| Compound | Space group | Case | experimental value | Method | Remark | Highest phonon wavenumber at q = 0 (without LO–TO splitting) [1/cm] |
|---|---|---|---|---|---|---|
| half-Heusler YPtBi | - | uniaxial [111] strain of +2%, laterally clamped | - | optB88-vdW | without LO-TO splitting | 151 |
| B1 CaS | - | biaxially strained by +2.4% in the (111) plane, cell otherwise fixed | unstrained CaS (Fm-3m): highest zone-centre phonon = 232 cm⁻¹ (infrared spectroscopy) | PBE | without LO-TO splitting | 192 |
| Li2TaSbO6 | R3, #146 | - | - | PBE | without LO-TO splitting | 814 |
| PbBiGaTe4 | I-4m2, #119 | - | - | MACE-MPA-0 (machine-learned potential) | without LO-TO splitting | 167 |
| SrHfSb2S2 | P4mm, #99 | - | - | PBEsol | without LO-TO splitting | 284 |
| Co2WMoO8 | P2, #3 | - | - | PET-OMat-S (machine-learned potential) | without LO-TO splitting | 816 |
| NbP | I41md | at 7.5 GPa | NbP (I41md) at ambient pressure: highest zone-centre phonon = 391 cm⁻¹ (single crystal, Raman at room temperature) | MACE-MPA-0 (machine-learned potential) | without LO-TO splitting | 308 |
| CaF2-type CoSi2 | - | biaxially strained by +0.75% in the (001) plane | - | GFN1-xTB (tight binding) | without LO-TO splitting | 333 |
| CaPbHf2O6 | P4/mmm, #123 | - | - | PBE | without LO-TO splitting | 778 |
| beta-Sn3N4 | - | - | - | PET-OMat-S (machine-learned potential) | without LO-TO splitting | 735 |
| RuNiAl2 | P4/mmm | - | - | PET-OMat-S (machine-learned potential) | without LO-TO splitting | 379 |
| CdSnN2 | R3m, #160 | - | - | rev-vdW-DF2 | without LO-TO splitting | 590 |
| LuTaSe4 | P-4m2, #115 | - | - | PBE | without LO-TO splitting | 219 |
| Au3Sb | Pmm2 | - | - | r2SCAN | doubtful: it relaxed to a cell whose proportions differ from the given one's by over 8%; without LO-TO splitting | 138 |
| gamma-Mg2GeO4 | - | - | highest zone-centre phonon = 777 cm⁻¹ (powder, Raman) | PBEsol | without LO-TO splitting | 744 |
| CaSnO3 | R-3 | +1% uniaxial strain along [0001] | - | PBEsol | without LO-TO splitting | 598 |
| InN | F-43m, #216 | - | InN (F-43m): highest zone-centre phonon = 457 cm⁻¹ (film, Raman scattering) | GFN1-xTB (tight binding) | without LO-TO splitting | 425 |
| CoNi3Ge2Si2 | Pm, #6 | - | - | PBEsol | without LO-TO splitting | 409 |
| TiNbN2 | R-3m, #166 | - | - | MACE-MPA-0 (machine-learned potential) | without LO-TO splitting | 518 |
| cubic RbPbBr3 | - | - | - | SevenNet-0 (machine-learned potential) | without LO-TO splitting | 85 |
| Rb2FBr | P4/mbm | at 2 GPa | - | PBE | without LO-TO splitting | 226 |
| Ru2Co3Au3 | P4mm, #99 | - | - | MACE-MPA-0 (machine-learned potential) | without LO-TO splitting | 196 |
| AlN | - | biaxially strained by +2.4% in the (11-20) plane, cell otherwise fixed | AlN (F-43m): highest zone-centre phonon = 646 cm⁻¹ (film, infrared spectroscopic ellipsometry) | MEAM (force field) | without LO-TO splitting | 733 |
| GaInAsSb | R3m, #160 | [0001] axis strained uniaxially by +4.5% | - | SevenNet-0 (machine-learned potential) | without LO-TO splitting | 187 |
| K2SbNbO6 | Pmm2, #25 | - | - | MACE-MPA-0 (machine-learned potential) | without LO-TO splitting | 748 |
| MoRu2IrO8 | Pmmm, #47 | - | - | SevenNet-0 (machine-learned potential) | without LO-TO splitting | 648 |
| Al4NPAs2 | Cm, #8 | - | - | GFN1-xTB (tight binding) | without LO-TO splitting | 483 |
| Sr3CaPtO6 | R-3c | - | - | PBE | without LO-TO splitting | 564 |
| Lu3InN4 | I4/mmm | - | - | PET-OMAD-S (machine-learned potential) | without LO-TO splitting | 493 |
| rock-salt LaAs | Fm-3m, #225 | - | - | PET-OMAD-S (machine-learned potential) | without LO-TO splitting | 110 |
| Ba2SnPbO6 | Fm-3m, #225 | biaxially strained by -2% in the (001) plane | - | PET-MAD-S 1.6+D3(BJ) (machine-learned potential) | without LO-TO splitting | 771 |
| IrPdGe | P63/mmc, #194 | - | - | MACE-MPA-0 (machine-learned potential) | without LO-TO splitting | 239 |